DFT results

PBEsol+D4 run on rock-salt CaO in Fm-3m, +3% biaxial strain in the (001) plane (remark: without LO-TO splitting) finished: maximum zone-center phonon frequency (no LO-TO splitting) = 322 1/cm [experiment: unstrained CaO (Fm-3m): highest zone-centre phonon = 311 cm⁻¹]
PET-OMat-S (machine-learned potential) run on Mn2Te3 in R-3 (remark: without LO-TO splitting) finished: maximum zone-center phonon frequency (no LO-TO splitting) = 185 1/cm
SevenNet-l3i5 (machine-learned potential) run on PtCoB2 in Amm2 (remark: without LO-TO splitting) finished: maximum zone-center phonon frequency (no LO-TO splitting) = 683 1/cm
MACE-MPA-0 (machine-learned potential) run on LiLa2ZnGa2 in P-6m2 (remark: doubtful: it relaxed to a cell whose proportions differ from the given one's by over 8%; without LO-TO splitting) finished: maximum zone-center phonon frequency (no LO-TO splitting) = 308 1/cm
DFT-r2SCAN run on Sc2Ag2TeSe3 in Fmm2 (remark: without LO-TO splitting) finished: maximum zone-center phonon frequency (no LO-TO splitting) = 273 1/cm
rigid-ion Morse (force field) run on ZrAl2SrO6 in R32 (remark: without LO-TO splitting) finished: maximum zone-center phonon frequency (no LO-TO splitting) = 903 1/cm
MACE-MPA-0 (machine-learned potential) run on In4Sb3P in P-43m (remark: without LO-TO splitting) finished: maximum zone-center phonon frequency (no LO-TO splitting) = 271 1/cm
DFT (LDA) run on ZnPbSe2, isolated sheet, +3% in-plane biaxial strain (remark: without LO-TO splitting) finished: maximum zone-center phonon frequency (no LO-TO splitting) = 239 1/cm
DFT-PBEsol run on FePI in Pmn21 (remark: without LO-TO splitting) finished: maximum zone-center phonon frequency (no LO-TO splitting) = 393 1/cm
DFT-r2SCAN run on antiperovskite Li3OBr (remark: without LO-TO splitting) finished: maximum zone-center phonon frequency (no LO-TO splitting) = 482 1/cm
DFT-PBE run on MoPb2 in P6222 (remark: without LO-TO splitting) finished: maximum zone-center phonon frequency (no LO-TO splitting) = 150 1/cm
vdW-DF2 run on HgPbSe2 in P4/mmm (remark: without LO-TO splitting) finished: maximum zone-center phonon frequency (no LO-TO splitting) = 91 1/cm
DFT (LDA) run on Hf2BiLiO6 in Fm-3m (remark: without LO-TO splitting) finished: maximum zone-center phonon frequency (no LO-TO splitting) = 933 1/cm
DFT-r2SCAN run on GaIn2AsSb2 in P3m1, uniaxial strain ε = +2% along [1-100] (remark: without LO-TO splitting) finished: maximum zone-center phonon frequency (no LO-TO splitting) = 212 1/cm
DFT (LDA) run on Au3InSe2 in Pmmm (remark: without LO-TO splitting) finished: maximum zone-center phonon frequency (no LO-TO splitting) = 227 1/cm
MACE-MPA-0 (machine-learned potential) run on WO3 in P-421m, uniaxial strain ε = +0.5% along [110] (remark: without LO-TO splitting) finished: maximum zone-center phonon frequency (no LO-TO splitting) = 973 1/cm